Computed values

Formula	Symmetry	Functional	Atomic volume [Å³ per atom]	lab value
cubic europium(II) titanate	Pm-3m	r2SCANh	11.8	volume = 11.91 Å³/atom (diffraction)
RbTiO(PO4)	Pna21	optB86b-vdW	14.0	volume = 13.91 Å³/atom (293 K, diffraction)
defect chalcopyrite zinc selenogallate	-	BLYP	26.9	-
orthorhombic Re2P	Pnma	PBE+D3	13.5	volume = 13.62 Å³/atom (diffraction)
hexagonal cadmium monosulfide	-	PBE	26.0	volume = 25.12 Å³/atom (diffraction)
layered caesium antimony iodide	-	B3LYP	53.8	volume = 45.73 Å³/atom (diffraction)
tetragonal triiron phosphide	I-4	B3LYP	12.8	-
tetragonal yttrium tetraboride	P4/mbm	revPBE+D3	9.8	volume = 10.16 Å³/atom (diffraction)
Fe2P-type Pt2Ge	-	revPBE	16.1	-
half-Heusler HfPdSn	-	HSE06	21.0	volume = 20.83 Å³/atom (diffraction)
zero-dimensional perovskite tetracesium lead hexabromide	-	PBEsol	41.6	volume = 42.84 Å³/atom (diffraction)
β-sodium ferrite	-	r2SCAN+rVV10	13.3	volume = 13.60 Å³/atom (diffraction)
orthorhombic barium zinc fluoride	Cmc2_1	LDA	13.9	volume = 14.79 Å³/atom (10 K, diffraction)
KTP-type KTA	-	r2SCAN+D4	14.4	volume = 14.57 Å³/atom (diffraction)
molybdenum	-	vdW-DF3-opt2	15.6	volume = 15.57 Å³/atom (diffraction)
CsCl-type ErAu	-	PBE	22.7	volume = 22.08 Å³/atom (diffraction)
orthorhombic SmBiW2O9	Pnma	rev-vdW-DF2	14.2	volume = 14.09 Å³/atom (293 K, diffraction)
rhombohedral KIO3	R3m	PBE+D3	17.7	KIO3 (P1): volume = 17.76 Å³/atom (diffraction)
eta-TiNi3	-	revPBE	12.0	volume = 11.67 Å³/atom (diffraction)
B2 RuGa	Pm-3m	vdW-DF2	15.1	volume = 13.64 Å³/atom (diffraction)
orthorhombic lithium caesium sulphate	Pnma	LAK	15.9	volume = 16.25 Å³/atom (diffraction)
BaSn5	P6/mmm	B3LYP	32.2	-
corundum-type divanadium trioxide	-	r2SCAN+rVV10	9.8	volume = 9.86 Å³/atom (diffraction)
MgAgAs-type hafnium nickel stannide	-	PBE0	18.7	volume = 18.77 Å³/atom (diffraction)